Calculated properties

* orthorhombic RuCrSb2 (No. 26): r2SCAN density of states within about 0.2 eV of the Fermi level 0.286 states/eV per atom, spin polarisation near the Fermi level -22.43 %, largest spin moment on one atom 3.362 μB
* cubic Sr2FeZnO6 (No. 225): r2SCAN density 5.595 g/cm³, mean distance to the nearest neighbour 2.045 Å, lattice constant a 7.752 Å, mean distance from the Fe site to its 6 nearest neighbours 1.848 Å
* trigonal Hf2TaNbS8 (No. 156): r2SCAN+rVV10 bulk modulus 42 GPa
* monoclinic IrSnSe4 (No. 10): r2SCAN+D3(BJ) mean distance from the Se site to its 3 nearest neighbours 2.605 Å
* Ge3Si3C4 (R3m): r2SCAN+rVV10 volume 13.1 Å³/atom
* monoclinic MgBeMn2Te4 (No. 8), +4.5% uniaxial strain parallel to [010]: HSE06 net moment 0.00 μB/atom
* trigonal TaNbInC (No. 164): MACE-MPA-0 (machine-learned potential) bulk modulus 168 GPa
* SnZnO2 (P4mm): LDA density of states within about 0.4 eV of the Fermi level 0.149 states/eV per atom
* triclinic C16H4I4Sb4 (No. 2), under 1.5 GPa: LDA density of states within about 0.4 eV of the Fermi level 0.066 states/eV per atom
* cubic MgPdNiIn (No. 216): r2SCAN energy of formation -0.43 eV/atom
* rhombohedral W4TeS7 (No. 160): GFN1-xTB (tight binding) (remark: doubtful: it relaxed to a cell whose proportions differ from the given one's by over 8%; without LO-TO splitting) top optical phonon 433 cm-1
* tetragonal InGa6P7 (No. 119): HSE06 volume 21.0 Å³/atom
* monoclinic Cd3Pb3Se2Te4 (No. 8): HSE06 energy of formation -0.49 eV/atom
* rhombohedral In3Te4 (No. 166), under +6.75% shear between [11-20] and [0001]: LDA density of states within about 0.2 eV of the Fermi level 0.217 states/eV per atom
* trigonal ScGaAlN3 (No. 156), under +5.4% shear between [0001] and [11-20]: PBEsol static permittivity 51.7
* triclinic C4H9NO2Se (No. 2), +1% strain along [010], no Poisson relaxation: HSE06+D3(BJ) mean electron mass 1.95 m_e
* hexagonal Ca2PdCuP2 (No. 187): HSE06 (remark: doubtful: it includes the strain energy of another functional's geometry) energy of formation -1.03 eV/atom
* monoclinic FeCo3Ni (No. 11): r2SCAN density of states within about 0.2 eV of the Fermi level 0.769 states/eV per atom, spin polarisation near the Fermi level -63.59 %, largest spin moment on one atom 2.973 μB
* ScBiSe3 (P21/m): HSE06 theoretical band gap 1.56 eV
* CdCl2-type CoCl2 (R-3m): HSE06 net moment 1.00 μB/atom
* MgGeO3 ilmenite, -0.5% uniaxial strain parallel to [0001]: rigid-ion Morse (force field) energy relative to the unstrained cell 0.212 meV/atom, uniaxial stress, positive in tension -1.387 GPa
* rhombohedral Mn2Co3GaS8 (No. 166): rev-vdW-DF2 (remark: not the ground state) density of states within about 0.4 eV of the Fermi level 0.476 states/eV per atom, spin polarisation near the Fermi level -8.24 %, largest spin moment on one atom 3.636 μB
* MnSe (P-3m1), +2% biaxial strain in the (0001) plane, other dimensions held: HSE06 onset of strong absorption (10 per μm) 3.282 eV, reflectance at 589 nm 19.28 %, refractive index at 589 nm 2.566, extinction coefficient at 589 nm 0.000, refractive index at 193 nm 2.145, extinction coefficient at 193 nm 1.200; vs lab value: unstrained MnSe (cubic, Fm-3m): refractive index = 2.697
* rhombohedral TiSeHBr (No. 160): r2SCAN+D3(BJ) volume 16.7 Å³/atom
* tetragonal Fe2CoPd9 (No. 123): r2SCAN net moment 1.02 μB/atom
* hexagonal SnS (No. 194), under 1.5 GPa: PBEsol volume 23.1 Å³/atom; vs lab value: SnS (Pnma) at ambient pressure: volume = 24.19 Å³/atom (diffraction)
* monoclinic Sr2Ca2Mg2P2BiSb (No. 8): BLYP hole mass (harmonic mean over directions) 0.380 m_e
* BaCu2Se2 (Pnma), +1.2% biaxial strain in the (001) plane: PBEsol theoretical smallest direct gap 0.530 eV; vs lab value: unstrained BaCu2Se2 (Pnma): band gap = 1.63 eV (diffuse reflectance)
* tetragonal CdPt5Pd2 (No. 139), under +1.8% shear between [001] and [100]: r2SCAN mean distance to the nearest neighbour 2.751 Å, shortest distance from Pd to its first shell of neighbours 2.729 Å, longest distance from Pd to its first shell of neighbours 2.841 Å
* triclinic MnFeAu4Pd3 (No. 2), ordered, space group P-1, 67% unlike pairs: PBEsol volume 15.3 Å³/atom
* orthorhombic Ga2Al3As4Sb (No. 44): WC hole mass (harmonic mean over directions) 0.162 m_e
* tetragonal BaZnSb2 (No. 129), (001) in-plane biaxial strain of +2.4%: rev-vdW-DF2 energy relative to the unstrained cell 8.501 meV/atom, mean in-plane stress, positive in tension 1.704 GPa